crystal & space group & system & observed & theory & calculated minimum direct band gap [eV] \\
\hline
In2Ga2P3As & Cmm2 & - & - & AK13 & 1.607 \\
hexagonal ZnTe & P6_3mc, hexagonal & biaxially strained by +2% in the (11-20) plane & ZnTe (P63mc): band gap = 2.3 eV (nanostructure, micro-photoluminescence of single nanowires at room temperature) & GLLB-SC & 1.549 \\
Al5P2As3 & Imm2, orthorhombic & lattice fixed to that of Ga5P2As3 & - & r2SCAN & 1.788 \\
CdZnFr2I6 & P-3m1, trigonal & - & - & HSE06 & 3.026 \\
MgRbSb & P4/nmm, tetragonal & external pressure of 1.5 GPa & - & mBJ & 1.808 \\
Ga6InP5As2 & R3m, rhombohedral & - & - & rMS-RPBEl & 0.678 \\
PbMg2GeN4 & Pmn2_1, orthorhombic & - & - & r2SCAN & 1.049 \\
CdBaF4 & Cmc2_1, orthorhombic & - & - & vdW-DF3-opt2 & 4.079 \\